Computed values

a hydrogen-like model (on r²SCAN+rVV10's band mass) predicts that the point defect H(i) in trigonal Y2CI2 (P-3m1, No. 164) (remark: a hydrogen-like estimate) has a defect's deepest level, from the nearer band edge of 0.01 eV and a defect's donor level, below the conduction-band bottom of 0.01 eV.
r²SCAN+rVV10 predicts that spinel ZnCr2O4 has a shear modulus of 75 GPa and a Young's modulus of 200 GPa.
r²SCAN+rVV10 predicts that a (010)-oriented surface of monoclinic MnWO4 (P2/c, No. 13) has a semilocal electron affinity of 3.58 eV and a semilocal ionisation energy of 5.37 eV.
PBE0 predicts that rhombohedral CaHf(BO3)2 (R-3, No. 148) has a magnetic moment of 0.00 μB/atom.
r²SCAN gives orthorhombic Y15SnSi16 (Cmm2, No. 35) a magnetic moment of 0.00 μB/atom.
r²SCAN gives Ca2Pt3Si (R-3m) a density of 10.72 g/cm³, an energy above competing phases of 5 meV/atom, a cohesive energy of 5.38 eV/atom and a states at Fermi level of 0.44 per eV per atom.
the study of adsorption in HSE06 (starting from r²SCAN+rVV10's structures) gives the (001) surface of HfGeTe3 (Pnma) an adsorption energy of CO by HSE06 of 0.03 eV.
r²SCAN gives tetragonal Pd6Au5As (P4mm, No. 99) a magnetic moment of 0.00 μB/atom.
derived from a search for surface states (r²SCAN) gives rhombohedral ordered In1.5Ga0.5O3 (R-3, No. 148) (remark: may differ on a face or cut of like energy) a share of the crystal's semilocal gap that the face keeps of 49 %.
r²SCAN predicts that monoclinic Ti3O5 (C2/m, No. 12) has a magnetic moment of 0.00 μB/atom.
r²SCAN predicts that rhombohedral Pr3Pt8Pb (R3m, No. 160) has a bulk modulus of 148 GPa.
r²SCAN gives ZrTaAs (I4/mmm) a magnetic moment of 0.00 μB/atom.
r²SCAN gives hexagonal Hf3GaC2 (P63/mmc, No. 194) a bulk modulus of 169 GPa.
r²SCAN, Reuss's bound at 300 K predicts that orthorhombic MnPd2 (Pnma, No. 62) has a Reuss bulk modulus at 300 K by r2SCAN of 144.4 GPa.
LDA predicts that a (121)-oriented surface of orthorhombic V2C (Pbcn, No. 60) has a work function of 4.83 eV.
HSE06 gives tetragonal Zn4TeSe2S (I-42m, No. 121) a computed band gap of 2.41 eV.
r²SCAN+rVV10 predicts that rhombohedral Sr4MoO6 (R-3c, No. 167) has a formation energy of -2.84 eV/atom.
r²SCAN+rVV10 gives a (10-10)-oriented surface of wurtzite GaN a semilocal electron affinity of 3.66 eV and a semilocal ionisation energy of 6.01 eV. Experiment gives it an electron affinity of 4.06 eV ((10-10) face, scanning tunnelling spectroscopy in vacuum). Experiment gives GaN (P63mc) an ionisation energy of 7.5 eV (p-type; sum of electron affinity and band gap).
r²SCAN predicts that LuMoO4 (P-1) has a magnetic moment of 0.00 μB/atom.
the study of a defect in DD-RSH-CAM (with r²SCAN+rVV10's lattice and size correction) gives Li on Zn's site in Zn(N3)2 (P21/c) a defect's donor level by DD-RSH-CAM, below the conduction-band bottom of 2.83 eV, a defect's acceptor level by DD-RSH-CAM, above the valence-band top of 5.26 eV and a defect's deepest level by DD-RSH-CAM, from the nearer band edge of 2.83 eV.
r²SCAN predicts that the (111) surface of TaVW (P4/nmm) has a work function of 4.34 eV.
r²SCAN+rVV10 predicts that Sc3MgO (Pm-3m) has a volume of 17.8 Å³/atom.
r²SCAN predicts that triclinic CaNbO4 (P-1, No. 2) has an electronic permittivity by r2SCAN of 3.76.
r²SCAN+rVV10 gives defect chalcopyrite HgIn2Se4 a volume of 28.6 Å³/atom. When it is measured, the volume is 28.00 Å³/atom (diffraction).